Computed values

crystal & symmetry & system & measured & theory & cell volume per atom [Å³ per atom] \\
\hline
CoPt₂Pd & P4/mmm, no. 123 & - & - & EAM (force field) & 13.8 \\
SnGeSeTe & R3m & +3% uniaxial strain along [0001] & - & rVV10 & 29.7 \\
C₆H₈I₄Hg₂N₂ & P-1, no. 2 & pressure: 4 GPa & - & rVV10 & 14.7 \\
Ni₅Au₃In₄ & P3m1, no. 156 & - & - & r²SCAN-L & 16.1 \\
CoCu3 & Pm-3m & - & - & PET-OMat-S (machine-learned potential) & 11.6 \\
TiSiP & P4/nmm, no. 129 & uniaxial [110] strain of +0.5% & - & r²SCAN & 14.8 \\
ZnSnSb₂ (zinc tin antimonide) & I-42d, no. 122 & (110)-plane biaxial strain: -3% & - & GGA-PBEsol & 29.9 \\
TaRu & Cmcm, no. 63 & - & TaRu (P4/mmm): volume 15.37 Å³/atom (diffraction) & OFR2 & 15.9 \\
Pb₄CdTe₅ & I4/mmm, no. 139 & (001)-plane biaxial strain: +2% & - & r²SCAN & 34.9 \\
LiLuNiGe & F-43m, no. 216 & - & - & GGA-PBEsol & 14.4 \\
NaLa₂TlSe₃S & C2/m, no. 12 & C2/m atomic arrangement with 50% mixed pairs & - & PET-MAD-S 1.6 (machine-learned potential) & 30.1 \\
Hf₂ZrScNb₄ & Cm, no. 8 & - & - & GGA-PBEsol & 19.6 \\